## EuScO3 (space group R-3)
DFT (PBEsol) results
ΔE(f → empty bands) in the Hubbard-I limit: 7.6 eV

## scandium orthovanadate (ScVO₄) (space group Cmcm)
r2SCAN meta-GGA results
cell volume per atom: 13.0 Å³ per atom
observed: ScVO4 (I41/amd): volume 11.72 Å³/atom (diffraction)